First-principles data

DFT (PBEsol) predicts that Y<sub>2</sub>Se<sub>3</sub> (C2/c) has a volume of 28 Å³ per atom. DFT (PBEsol) predicts that Ni<sub>2</sub>La<sub>2</sub>GeP (P-6m2) has a volume of 20 Å³ per atom. DFT (PBEsol) gives Al<sub>7</sub>P<sub>2</sub>As<sub>3</sub>N<sub>2</sub> (R3m) a lowest ω<sub>opt</sub>(Γ) (< 0 if imaginary) of 43.26 1/cm. DFT (PBEsol) gives RaO2 (C2/m) a volume of 17 Å³ per atom. CHGNet 0.3.0 (machine-learned potential) predicts that Hf<sub>3</sub>BN<sub>2</sub> (Immm) ((001)-plane biaxial strain: -2.25%) has a lowest ω<sub>opt</sub>(Γ) (< 0 if imaginary) of 79.98 1/cm. PET-OMAD-S (machine-learned potential) gives tetragonal TlInTe2 (I4/mcm) (at 1.5 GPa) a κ<sub>l</sub>,avg (300 K) of 0.674 W m-1 K-1, a lattice thermal conductivity perpendicular to the c axis at 300 K of 0.487 W m-1 K-1, a c-axis component of the lattice thermal conductivity tensor at 300 K of 1.048 W m-1 K-1 and an average lattice thermal conductivity of the isotopically pure crystal at 300 K of 0.677 W m-1 K-1. Experiment gives TlInTe2 (I4/mcm) at ambient pressure a thermal conductivity of 0.5 W/(m K) (295 K). Experiment gives TlInTe2 (TlSe type, I4/mcm) at ambient pressure a thermal conductivity of 0.5 W/(m K). HSEsol predicts that ordered InP<sub>0.4</sub>Sb<sub>0.6</sub> (I-4m2) has a calculated band gap E<sub>g</sub> of 0.4 eV. DFT-LDA gives In<sub>2</sub>Al<sub>4</sub>P<sub>3</sub>Bi<sub>3</sub> (P3m1) a DOS within ~0.4 eV of E<sub>F</sub> of 0.164 states/eV per atom. MS-B86bl predicts that TaW<sub>3</sub>Si<sub>2</sub>C<sub>6</sub> (P3m1) has a heat of formation of 0.4 eV atom⁻¹. r2SCAN+rVV10 predicts that ScInZnSe3 (Cmcm) (remark: doubtful) has an electron effective mass of 0.72 mₑ. WC gives HfNi2Si2 (I4/mmm) a calculated band gap E<sub>g</sub> of 0.0 eV. PET-OMat-S (machine-learned potential) predicts that ordered PtSi<sub>0.5</sub>Ge<sub>1.5</sub> (P3m1) has a volume of 22 Å³ per atom. HSE06 hybrid DFT gives Cu3PSSe3 (Cm) (remark: doubtful) an electron effective mass of 0.43 mₑ. r2SCAN meta-GGA predicts that Mn<sub>3</sub>Ge (I4/mmm) (remark: not the ground state; doubtful: it relaxed to a cell whose proportions differ from the given one's by over 8%) has a DOS within ~0.2 eV of E<sub>F</sub> of 0.666 states/eV per atom, a mean carrier speed at the Fermi energy of 3.751 10⁵ m/s, a spin polarization P close to the Fermi level of -36.70 % and a maximum spin magnetic moment on a single atom of 3.551 μB. In experiments on it, the ordered moment is 1.9 μB (D0_22, for Mn, 298 K, composition Mn3.4Ge, site II). r2SCAN+D3(BJ)-ATM+SOC gives PdV<sub>2</sub> (P4/nmm) a DOS within ~0.2 eV of E<sub>F</sub> of 0.854 states/eV per atom. PET-OMat-S (machine-learned potential) predicts that TaMgF<sub>6</sub> (Fm-3m) (remark: without LO-TO splitting) has a top zone-centre optical mode of 660 1/cm. DFT (PBEsol) gives antiperovskite Sr3SnO (Pm-3m) a heat of formation of -1.6 eV atom⁻¹. DFT (PBEsol) predicts that NbGaO<sub>4</sub> (I-4) has a lowest ω<sub>opt</sub>(Γ) (< 0 if imaginary) of 28.59 1/cm, a ⟨ε<sub>∞</sub>⟩ of 2.444, a n<sub>∞</sub> (orientational average) of 1.563 and a birefringence (n<sub>e</sub> − n<sub>o</sub>) of 0.000. r2SCAN meta-GGA predicts that Al<sub>2</sub>Ta<sub>3</sub>ZrC<sub>2</sub> (P3m1) has a resistivity ρ at 300 K of 22 μΩ·cm. HSE06 hybrid DFT predicts that PdIrHf<sub>2</sub> (I4/mmm) (remark: without LO-TO splitting) has a top zone-centre optical mode of 146 1/cm. DFT (PBEsol) predicts that RuZr<sub>2</sub> (P-3m1) (in the unit cell of Ta<sub>2</sub>Ru) (remark: without LO-TO splitting) has a top zone-centre optical mode of 243 1/cm. PET-OMat-S (machine-learned potential) predicts that CaPdGa2Ge (I4mm) has a G<sub>Hill</sub> of 25.30 GPa, an isotropic Young's modulus in the Voigt–Reuss–Hill (VRH) scheme of 67.70 GPa, an elastic stiffness constant C<sub>11</sub> of 87.62 GPa, an elastic stiffness constant C<sub>12</sub> of 45.79 GPa, an elastic stiffness constant C<sub>13</sub> of 65.04 GPa and an elastic stiffness constant C<sub>33</sub> of 125.7 GPa. DFT (PBEsol) predicts that Pt<sub>5</sub>Ru (C2/m) has a calculated band gap E<sub>g</sub> of 0.0 eV. r2SCAN meta-GGA predicts that Al<sub>3</sub>NiTa<sub>2</sub> (R-3m) has a calculated band gap E<sub>g</sub> of 0.0 eV. HSE06 hybrid DFT gives GaIn<sub>3</sub>Mg<sub>2</sub>O<sub>8</sub> (R-3m) (-3.6% (11-20) biaxial strain, out-of-plane dimension fixed) a calculated minimum vertical band gap of 4.061 eV. DFT (PBEsol) predicts that HgAg<sub>2</sub>GeS<sub>3</sub>Te (Cm) ((001)-plane biaxial strain: -1.5%) (remark: without LO-TO splitting) has a top zone-centre optical mode of 366 1/cm. r2SCAN+D3(BJ) gives IrTeBr (P3m1) a calculated band gap E<sub>g</sub> of 1.3 eV. r2SCAN+D3(BJ) gives Mo<sub>3</sub>TiS<sub>6</sub>Te<sub>2</sub> (P3m1) (in the unit cell of ZrMo<sub>3</sub>S<sub>6</sub>Te<sub>2</sub>) a lowest ω<sub>opt</sub>(Γ) (< 0 if imaginary) of 14.57 1/cm. r2SCAN meta-GGA gives TiPtS2Se2 (C2/m) (remark: doubtful: it includes the strain energy of another functional's geometry) a heat of formation of -0.8 eV atom⁻¹. DFT (PBEsol) gives HfV2O4 (I41/amd) (remark: without LO-TO splitting) a top zone-centre optical mode of 671 1/cm. SevenNet-l3i5 (machine-learned potential) predicts that ZnCaSi (I4<sub>1</sub>md) has an elastic stiffness constant C<sub>44</sub> of 23.93 GPa, a Hill-averaged Poisson ratio of 0.309, a longitudinal sound velocity v<sub>l</sub> (polycrystalline) of 5.249 km/s, an aggregate shear-wave velocity V<sub>S</sub> of 2.758 km/s and a Debye temperature Θ<sub>D</sub> from the average sound velocity of 330.0 K. DFT (PBEsol) gives Al<sub>3</sub>BaSi (I4mm) a lowest ω<sub>opt</sub>(Γ) (< 0 if imaginary) of 118.6 1/cm, a phonon contribution to the basal-plane electrical resistivity at 300 K of 20.69 μΩ·cm, a phonon-limited electrical resistivity ρ<sub>c</sub> at 300 K of 48.67 μΩ·cm, an electron-phonon coupling constant λ of 0.424 and an electronic mean free path at T = 300 K of 7.785 nm.